Within DFT-PBEsol, Au3Li in P4/mmm (in the unit cell of Au3Zn) (remark: doubtful) is found to have a mean Fermi velocity of 8.975 10⁵ m/s.
Within r2SCAN+SOC, Pb2CuS3 in Immm is found to have a density of states within about 0.2 eV of the Fermi level of 0.155 states/eV per atom.
Within SCAN+rVV10, L12 Ni3Sn in Pm-3m is found to have a volume of 12.3 Å³/atom. Experimentally, Ni3Sn (Pm-3m) has a volume of 13.03 Å³/atom (diffraction).
CaIrPd in Imma was studied in v2-sregTM, where its density of states within about 0.2 eV of the Fermi level equals 0.558 states/eV per atom.